First-principles data

* LaBaPSe (R3m, #160): MS2 computed VBM–CBM gap 1.06 eV
* Sr2Mn2SnO8 (C2/m), (110) surface, 15.5 Å film: DFT (PBEsol) CBM depth below vacuum 3.34 eV
* Cd3Mg2Te5 (100) (I-4m2, #119), d_slab = 4.6 Å: DFT (PBEsol) computed minimum direct band gap 2.201 eV; vs lab value: Cd0.6Mg0.4Te (alloy, F-43m): band gap = 2.35 eV (film, 5 K)
* LaMg4Ba3 (P4/mmm, #123), Zr-for-La substitution, 1 of 4 replaced: r2SCAN meta-GGA substitution energy 0.91 eV
* CoHgC4N4S4 (C2, #5), neutral H interstitial, calculated in a cell of 28 atoms: DFT (PBEsol) (remark: doubtful: it relaxed to a cell whose proportions differ from the given one's by over 8%) net μ_spin per cell 5 μB, highest spin magnetic moment among all atomic sites 2.224 μB
* double perovskite BiLuSr2O6, Y-for-Lu substitution, 1 of 4 replaced: r2SCAN meta-GGA unit-cell edge length a 5.867 Å, b lattice parameter 5.963 Å, unit-cell edge length c 10.19 Å, mean distance between the dopant and its 6 nearest neighbours 2.228 Å, change in average atomic volume 0.580 %
* HgAl3GaSb4Te (Pm): HSE06 hybrid DFT cell volume per atom 30.3 Å³ per atom
* W5Ta2 (R-3m, #166), Hf-for-W substitution (next to 4 Ta and 4 W), 1 of 20 replaced: PET-OMat-S (machine-learned potential) substitution energy 0.67 eV
* Sc2Se3 (Fddd), (010) surface, 8.0 Å film: HISS computed minimum direct band gap 2.181 eV; vs lab value: bulk Sc2Se3 (Fddd): band gap = 2.13 eV
* Sc2Ni5Cu5 (Pmmm), neutral Sc interstitial, 24-atom cell: HSE06 hybrid DFT average DOS within approximately ±0.4 eV of the Fermi level 0.389 states/eV per atom
* Sn3CuAg11Sb (Pmm2, #25), Li-for-Ag substitution (site 6 of 6), 1 of 22 replaced: DFT (PBEsol) average DOS within approximately ±0.4 eV of the Fermi level 0.259 states/eV per atom
* RhRb2F6 (P-3m1, #164), K-for-Rb substitution, 1 of 6 replaced: DFT (PBEsol) average DOS within approximately ±0.4 eV of the Fermi level 0.568 states/eV per atom, electron spin polarization in an energy window around EF -59.78 %, net μ_spin per cell 3 μB, highest spin magnetic moment among all atomic sites 0.586 μB